DFT results

| crystal | space group | system | method | result | expt. |
|---|---|---|---|---|---|
| MgCuZn2O4 | Cm | - | MACE-MPA-0 (machine-learned potential) | polycrystalline shear modulus in the Voigt-Reuss-Hill approximation 32.29 GPa; isotropic Young's modulus in the Voigt–Reuss–Hill (VRH) scheme 88.98 GPa; νH 0.378; polycrystalline longitudinal sound velocity 5.854 km/s; shear sound speed (polycrystalline) 2.596 km/s; θD from the mean sound velocity 378.5 K | - |
| wurtzite GaAs | P63mc | - | MACE-MPA-0 (machine-learned potential) | polycrystalline shear modulus in the Voigt-Reuss-Hill approximation 31.75 GPa; isotropic Young's modulus in the Voigt–Reuss–Hill (VRH) scheme 82.06 GPa; C11 110.7 GPa; C12 50.29 GPa; C13 32.55 GPa; C33 140.6 GPa | GaAs (F-43m): shear modulus = 46.6 GPa, Young's modulus = 117 GPa |
| rutile NbO2 | - | - | MACE-MPA-0 (machine-learned potential) | polycrystalline shear modulus in the Voigt-Reuss-Hill approximation 72.64 GPa; isotropic Young's modulus in the Voigt–Reuss–Hill (VRH) scheme 197.2 GPa; C11 298.7 GPa; C12 209.4 GPa; C13 190.9 GPa; C33 292.5 GPa | NbO2 (tetragonal, I41/a): shear modulus = 97.19 GPa (296 K, Hill average from single-crystal constants, ultrasonic pulse) |
| CdHgZnTe3 | Imm2 | - | Stillinger-Weber (force field) | polycrystalline shear modulus in the Voigt-Reuss-Hill approximation 17.78 GPa; isotropic Young's modulus in the Voigt–Reuss–Hill (VRH) scheme 47.23 GPa | - |
| In2GeGa2Te5 | R3m | - | PET-OMat-S (machine-learned potential) | polycrystalline shear modulus in the Voigt-Reuss-Hill approximation 15.72 GPa; isotropic Young's modulus in the Voigt–Reuss–Hill (VRH) scheme 41.66 GPa; C11 65.14 GPa; C12 29.32 GPa; C13 26.98 GPa; C33 59.84 GPa | - |
| TiSi3Ge4 | P-43m | - | PET-OMat-S (machine-learned potential) | polycrystalline shear modulus in the Voigt-Reuss-Hill approximation 24.30 GPa; isotropic Young's modulus in the Voigt–Reuss–Hill (VRH) scheme 64.62 GPa; C11 87.91 GPa; C12 50.91 GPa; C44 29.17 GPa; νH 0.330 | - |
| CaSc2Si2O8 | P-3c1 | - | MACE-MPA-0 (machine-learned potential) | polycrystalline shear modulus in the Voigt-Reuss-Hill approximation 27.45 GPa; isotropic Young's modulus in the Voigt–Reuss–Hill (VRH) scheme 73.68 GPa; C11 120.5 GPa; C12 50.97 GPa; C13 60.60 GPa; C33 115.0 GPa | - |
| wurtzite MgO | P6_3mc | on the lattice of ZnO | DFT-PBEsol | polycrystalline shear modulus in the Voigt-Reuss-Hill approximation 49.01 GPa; isotropic Young's modulus in the Voigt–Reuss–Hill (VRH) scheme 130.0 GPa; C11 198.9 GPa; C12 102.4 GPa; C13 86.44 GPa | unstrained MgO (Fm-3m): Young's modulus = 310 GPa (ceramic, typical value); unstrained MgO (periclase, Fm-3m): shear modulus = 130 GPa (298 K) |
| cubic GeTe | Fm-3m | - | DFT-r2SCAN | polycrystalline shear modulus in the Voigt-Reuss-Hill approximation 46.04 GPa; isotropic Young's modulus in the Voigt–Reuss–Hill (VRH) scheme 107.2 GPa; C11 162.3 GPa; C12 -1.32 GPa; C44 30.70 GPa | GeTe (R3m): shear modulus = 23.4 GPa (ultrasonic pulse-echo time of flight); GeTe (rhombohedral, R3m): Young's modulus = 58.5 GPa (ceramic, 300 K, derived from ultrasonic sound velocities) |
| LiIn | Pm-3m | - | DFT (LDA) | polycrystalline shear modulus in the Voigt-Reuss-Hill approximation 25.15 GPa; isotropic Young's modulus in the Voigt–Reuss–Hill (VRH) scheme 62.68 GPa; C11 55.15 GPa; C12 34.21 GPa; C44 44.58 GPa; νH 0.246 | - |
| β-Sn3N4 | - | - | DFT-PBEsol | polycrystalline shear modulus in the Voigt-Reuss-Hill approximation 31.34 GPa; isotropic Young's modulus in the Voigt–Reuss–Hill (VRH) scheme 86.18 GPa; C11 142.9 GPa; C12 108.8 GPa; C13 71.50 GPa; C33 257.1 GPa | Sn3N4 (γ, spinel, Fd-3m): shear modulus = 64 GPa (nanoindentation) |
| CsPbCl2Br | P4/mmm | - | SevenNet-l3i5 (machine-learned potential) | polycrystalline shear modulus in the Voigt-Reuss-Hill approximation 8.24 GPa; isotropic Young's modulus in the Voigt–Reuss–Hill (VRH) scheme 21.66 GPa; C11 44.54 GPa; C12 7.16 GPa; C13 6.98 GPa; C33 43.55 GPa | - |
| bcc W | - | - | PET-OMAD-S (machine-learned potential) | polycrystalline shear modulus in the Voigt-Reuss-Hill approximation 118.9 GPa; isotropic Young's modulus in the Voigt–Reuss–Hill (VRH) scheme 314.4 GPa; C11 439.1 GPa; C12 222.5 GPa; C44 126.6 GPa; νH 0.322 | shear modulus = 150 GPa, Young's modulus = 407 GPa (wire), C11 = 501 GPa (cubic, single crystal, 293 K), C12 = 198 GPa (bcc), C44 = 160.83 GPa (cubic, single crystal, 297 K), Poisson's ratio = 0.28 (wire) |
| TiSiC2 | R3m | - | PET-OMat-S (machine-learned potential) | polycrystalline shear modulus in the Voigt-Reuss-Hill approximation 66.56 GPa; isotropic Young's modulus in the Voigt–Reuss–Hill (VRH) scheme 176.8 GPa; C11 315.5 GPa; C12 99.17 GPa; C13 92.90 GPa; C33 347.7 GPa | - |
| RuFe | Pm-3m | - | PET-OMat-S (machine-learned potential) | polycrystalline shear modulus in the Voigt-Reuss-Hill approximation 91.36 GPa; isotropic Young's modulus in the Voigt–Reuss–Hill (VRH) scheme 235.0 GPa; C11 243.8 GPa; C12 152.7 GPa; C44 145.1 GPa; νH 0.286 | - |
| Ta2HfSi6 | C222 | - | MACE-MPA-0 (machine-learned potential) | polycrystalline shear modulus in the Voigt-Reuss-Hill approximation 131.2 GPa; isotropic Young's modulus in the Voigt–Reuss–Hill (VRH) scheme 327.3 GPa | - |
| SnCSi2O8 | Imm2 | - | MACE-MPA-0+D3(BJ) (machine-learned potential) | polycrystalline shear modulus in the Voigt-Reuss-Hill approximation 32.30 GPa; isotropic Young's modulus in the Voigt–Reuss–Hill (VRH) scheme 89.31 GPa; νH 0.382; polycrystalline longitudinal sound velocity 6.349 km/s; shear sound speed (polycrystalline) 2.771 km/s; θD from the mean sound velocity 427.4 K | - |
| hexagonal La2O3 | P-3m1 | - | MACE-MPA-0 (machine-learned potential) | polycrystalline shear modulus in the Voigt-Reuss-Hill approximation 33.44 GPa; isotropic Young's modulus in the Voigt–Reuss–Hill (VRH) scheme 90.81 GPa; C11 182.7 GPa; C12 110.9 GPa; C13 71.61 GPa; C33 122.9 GPa | - |
| In2AlPAs2 | I-4m2 | - | PET-OMat-S+D3(BJ) (machine-learned potential) | polycrystalline shear modulus in the Voigt-Reuss-Hill approximation 30.00 GPa; isotropic Young's modulus in the Voigt–Reuss–Hill (VRH) scheme 77.75 GPa; C11 110.9 GPa; C12 29.28 GPa; C13 50.59 GPa; C33 88.37 GPa | - |
| PtNi3AuZn3 | P-4m2 | - | PET-OMat-S (machine-learned potential) | polycrystalline shear modulus in the Voigt-Reuss-Hill approximation 48.13 GPa; isotropic Young's modulus in the Voigt–Reuss–Hill (VRH) scheme 130.9 GPa; C11 196.8 GPa; C12 137.9 GPa; C13 137.0 GPa; C33 190.4 GPa | - |
| Ag12Sn3Sb | Pmm2 | - | MACE-MPA-0 (machine-learned potential) | polycrystalline shear modulus in the Voigt-Reuss-Hill approximation 18.42 GPa; isotropic Young's modulus in the Voigt–Reuss–Hill (VRH) scheme 50.51 GPa; νH 0.371; polycrystalline longitudinal sound velocity 3.097 km/s; shear sound speed (polycrystalline) 1.402 km/s; θD from the mean sound velocity 174.4 K | - |
| CoCu2 | Fm-3m | - | PET-OMat-S (machine-learned potential) | polycrystalline shear modulus in the Voigt-Reuss-Hill approximation 11.00 GPa; isotropic Young's modulus in the Voigt–Reuss–Hill (VRH) scheme 31.92 GPa; C11 116.9 GPa; C12 102.8 GPa; C44 14.81 GPa; νH 0.451 | - |
| Ru6Ge2Si | P-6 | - | PET-OMat-S (machine-learned potential) | polycrystalline shear modulus in the Voigt-Reuss-Hill approximation 61.73 GPa; isotropic Young's modulus in the Voigt–Reuss–Hill (VRH) scheme 169.0 GPa; C11 272.1 GPa; C12 210.5 GPa; C13 160.3 GPa; C33 323.7 GPa | - |
| Ga5BP6 | Cm | - | GFN1-xTB (tight binding) | polycrystalline shear modulus in the Voigt-Reuss-Hill approximation 42.47 GPa; isotropic Young's modulus in the Voigt–Reuss–Hill (VRH) scheme 107.6 GPa; νH 0.267; theoretical Vickers hardness (Hv, empirical model) 6.413 GPa; polycrystalline longitudinal sound velocity 6.033 km/s; shear sound speed (polycrystalline) 3.403 km/s | - |